vdW-DF-cx gives ScTe2 (space group P-3m1) a formation energy of -0.92 eV/atom.
GGA-PBEsol gives Y2Pd (space group Pnma) a shear modulus of 21 GPa and a Young's modulus of 57 GPa.
r²SCAN+rVV10 predicts that lithium indium sulfide (space group R-3m) has a density of 4.16 g/cm³, an energy above competing phases of 12 meV/atom and a cohesive energy of 3.72 eV/atom. Measurements on LiInS2 (Pna21) find a density of 3.52 g/cm³ (single crystal, as-grown, yellowish).
r2SCAN meta-GGA predicts that the (001) surface of TaCd6Al2 (space group I4/mmm) has a work function of 4.22 eV.
r²SCAN+U gives nickel rhodite (space group Imma) a volume of 11.0 Å³/atom.
r²SCAN+rVV10 predicts that AlGaSe3 (space group Pnma) has a volume of 23.9 Å³/atom.
r2SCAN meta-GGA gives Na3V(SO4)3 (space group R3c) a largest atomic moment of 1.56 μB, a magnetisation of 0.00 T and a lead of parallel spins over the best other order of -1 meV per magnetic atom.
HSE06 hybrid DFT predicts that CsTbMo2O8 (space group Pccm) (remark: 4f levels left out) has a computed least direct gap of 4.99 eV.
r²SCAN, against HSE06's band edges predicts that a Ni_Cu center in CuLi5S3 (space group I-4m2) has a defect's donor level, below the conduction-band bottom of 2.29 eV, a defect's acceptor level, above the valence-band top of 2.59 eV, a defect's deepest level, from the nearer band edge of 1.11 eV, a peak energy of the acceptor's emission of 1.95 eV and a defect's classical barrier to capture of 2.76 eV.
r2SCAN meta-GGA predicts that Ni3Sc (space group P6_3/mmc) has a density of 7.31 g/cm³, an energy above competing phases of 51 meV/atom, a cohesive energy of 4.85 eV/atom and a states at Fermi level of 0.80 per eV per atom.
r2SCAN meta-GGA gives the (10-11) surface of Mo3OS3 (space group R-3) (remark: on (10−11), with the saddle 0.20 eV below the gas) a barrier to splitting gaseous H2O in r2SCAN of 0.00 eV.
r2SCAN meta-GGA predicts that Cr2V (space group I4/mmm) has a largest atomic moment of 1.97 μB, a magnetisation of 0.00 T, a size of the spin polarisation at Fermi level of 0.00 % and a lead of parallel spins over the best other order of -51 meV per magnetic atom.
HSE06 hybrid DFT predicts that TeO3 (space group Pnma) has a computed least direct gap of 2.94 eV, a computed band gap with spin-orbit coupling of 2.94 eV, a density of 6.20 g/cm³ and an energy above competing phases of 12 meV/atom. In the lab, TeO3 (VF3-type rhombohedral (phase I, beta-TeO3), R-3c) shows a band gap of 3.25 eV (powder). In the lab, TeO3 (amorphous) shows a density of 5075 kg/m³, or 5.075 g/cm³.
r²SCAN+rVV10 gives the (10-1) surface of SrSb3S3Br5 (space group P1) a surface energy of 0.22 J/m2.
r2SCAN meta-GGA gives W7Ta2CsSi18C2N34 (space group Amm2) a magnetic moment of 0.00 μB/atom.
HSE06 hybrid DFT gives thortveitite-type YDS a computed least direct gap of 6.59 eV.
r2SCAN meta-GGA gives Os2Re2ZrY (space group P3m1) a magnetic moment of 0.00 μB/atom.
r2SCAN meta-GGA gives Mo2Ir2N (space group P63/mmc) a bulk modulus of 341 GPa.
r²SCAN+rVV10 predicts that the (11-1) facet of Cs3BAs2 (space group C2/c) has a surface energy of 0.24 J/m2.
r2SCAN meta-GGA predicts that SnGe2O4 (space group Pbam) has a formation energy of -1.50 eV/atom.
r2SCAN meta-GGA gives the (001) facet of MoBa2O4 (space group I4/mmm) (remark: on (001), next to Ba and O) a barrier to splitting gaseous H2 in r2SCAN of 0.07 eV, a barrier to splitting adsorbed H2 in r2SCAN of 0.17 eV, a transition-state energy for splitting H2 in r2SCAN of 0.07 eV and an energy of H2's fragments side by side in r2SCAN of -0.02 eV.
r²SCAN+rVV10 predicts that Cu2CdSnTe2Se2 (space group Fmm2) has a shear modulus of 21 GPa and a Young's modulus of 55 GPa.
HSE06 hybrid DFT predicts that LuPaO4 (space group P42/mmc) has a volume of 12.5 Å³/atom.
r2SCAN meta-GGA predicts that Ba4Sb6O19 (space group Pn-3) has a formation energy of -2.10 eV/atom.
GGA-PBEsol gives ZnCs2Te2 (space group P4_2/mcm) a shear modulus of 7 GPa and a Young's modulus of 17 GPa.
r2SCAN meta-GGA predicts that Pt2Ta (space group P-3m1) has a volume of 16.1 Å³/atom. Measurements on Pt2Ta (Cmcm) find a volume of 15.90 Å³/atom (diffraction).
r2SCAN meta-GGA gives the (10-10) facet of TaTi2N3 (space group P6_3/mmc) a surface energy of 2.13 J/m2.
r2SCAN meta-GGA gives PdHg2Rb2I8 (space group C2/m) an electronic permittivity by r2SCAN of 4.83.
r2SCAN meta-GGA gives HfSc3N (space group P6_3/mmc) a density of 5.76 g/cm³, an energy above competing phases of 32 meV/atom, a cohesive energy of 5.50 eV/atom and a states at Fermi level of 0.59 per eV per atom.
r2SCAN meta-GGA gives TaAg3Te4 (space group P-43m) a formation energy of -0.27 eV/atom.
r²SCAN+rVV10 gives W3Te2Se4 (space group P3m1) (elements: metals) an energy of the cheapest swap of two unlike atoms of 7.49 eV.
RPBE predicts that the (101) surface of ScTiCo2Si2 (space group P21/m) has an adsorption energy of N by RPBE of -0.94 eV.